1. Ni6TaSb [Cmmm]: vdW-DF2 D(E) averaged from about 0.2 eV below to about 0.2 eV above EF 0.602 states/eV per atom
2. AgPN2 [I-42d]: r2SCAN meta-GGA a 4.868 Å, unit-cell edge length c 7.447 Å, ρ 6.279 g/cm^3, average nearest-neighbor distance ⟨dNN⟩ 1.831 Å, mean bond length at the P site for 4-fold coordination 1.642 Å
3. Eu2O2Se [P-3m1]: r2SCAN meta-GGA net spin moment 2.40 μB/atom
4. AuIn3As2Te2 [P-4m2], at 2 GPa: GGA-PBEsol lowest zone-center optical phonon frequency (negative if imaginary) 14.07 1/cm
5. MgZr3 [I4/mmm], +0.75% (001) biaxial strain: GGA-PBEsol cell volume per atom 21.8 Å^3/atom
6. TaIrRhNi [Pmmm]: r²SCAN+rVV10 D(E) averaged from about 0.2 eV below to about 0.2 eV above EF 0.776 states/eV per atom, average Fermi velocity 2.893 10⁵ m/s
7. BaSrBi10 [C2/m]: GGA-PBEsol min. Sr–1NN distance 3.444 Å, largest Sr–ligand distance in the first coordination shell 4.098 Å
8. Ba2SeH2 [P-3m1], at 2 GPa: DD-r²SCANH calculated band gap 3.68 eV
9. ZnIn2SnO6 [R-3]: PET-OMat-S+D3(BJ) (machine-learned potential) cell volume per atom 12.6 Å^3/atom
10. Ag4SnSb [P4/mmm], +0.5% (110) biaxial strain: r2SCAN meta-GGA a 3.779 Å, unit-cell edge length c 8.587 Å, ρ 9.100 g/cm^3, average nearest-neighbor distance ⟨dNN⟩ 2.851 Å, min. Sn–1NN distance 2.842 Å, largest Sn–ligand distance in the first coordination shell 3.044 Å
11. AgZnPO4 [I-4], -0.8% biaxial strain in the (001) plane: GGA-PBEsol calculated band gap 1.79 eV
12. IrPt2Ag [Pmmm]: HSE06 hybrid DFT calculated band gap 0.00 eV
13. KRb3Mg4Bi4 [I4mm]: r2SCAN meta-GGA cell volume per atom 35.5 Å^3/atom
14. CaTc2O8 [P-3m1]: rVV10 K0 24 GPa
15. ZnGa2SnAs4 [I-42m]: r²SCAN0 calculated min. direct gap 1.765 eV
16. Sn2AsS [R-3m]: SCAN+rVV10 formation energy per atom -0.16 eV atom⁻¹
17. Rb3CrO3F3 [R3], on the lattice of Rb3MoO3F3: r2SCAN meta-GGA lowest zone-center optical phonon frequency (negative if imaginary) 61.72 1/cm
18. AlGeSb [R-3m]: DFT-LDA calculated band gap 0.00 eV
19. Y2Pt3PdGa2 [P3m1]: r2SCAN meta-GGA electrical resistivity at 300 K 21.9 μΩ cm
20. Cs2Ge2BrCl5 [Cm]: PET-MAD-S 1.6 (machine-learned potential) (remark: without LO-TO splitting) maximum zone-center phonon frequency (no LO-TO splitting) 310 1/cm
21. Pd5Pb [R32]: HSE06 hybrid DFT lowest zone-center optical phonon frequency (negative if imaginary) 62.27 1/cm
22. Ba2ScTaO6 [C2/m]: HSE06 hybrid DFT formation energy per atom -3.36 eV atom⁻¹
23. CdZn4Se5 [R3m]: r²SCAN+SOC calculated band gap 1.28 eV; vs experiment: Cd0.2Zn0.8Se (alloy, zincblende, F-43m): band gap 2.37 eV (film, 300 K, spectroscopic ellipsometry)
24. ZnCdSi2P3As [P1]: MACE-MPA-0 (machine-learned potential) formation energy per atom -0.24 eV atom⁻¹
25. WPtCu [P4/nmm], -2% (110) biaxial strain: HISS+SOC cell volume per atom 13.9 Å^3/atom
26. Ta2AlC [R3m]: GGA-PBEsol formation energy per atom -0.57 eV atom⁻¹
27. B1 columbium carbide, sheared by +3.6% between the [110] and [001] axes: vdW-DF3-opt1 D(E) averaged from about 0.2 eV below to about 0.2 eV above EF 0.369 states/eV per atom, average Fermi velocity 7.892 10⁵ m/s, E_strain 7.520 meV/atom, shear stress 6.171 GPa
28. Lu4NO3 [Pm-3m]: SevenNet-0 (machine-learned potential) (remark: without LO-TO splitting) maximum zone-center phonon frequency (no LO-TO splitting) 346 1/cm
29. Ba4SiGeS4Se4 [Pm], [010] axis strained uniaxially by +1.5%: r²SCAN+D3(BJ)-ATM cell volume per atom 29.0 Å^3/atom
30. BaSrCaSiCl2 [Imm2]: DFT-LDA (remark: doubtful: it includes the strain energy of another functional's geometry) mixing enthalpy with respect to Immm Ba2SrSiCl2 and Immm SrCa2SiCl2 25.05 meV/atom
31. LiHgBiF6 [P3]: r2SCAN meta-GGA static εr 35.0
32. Cd3ZnS3Te [R3m]: LC-ωPBE K0 67 GPa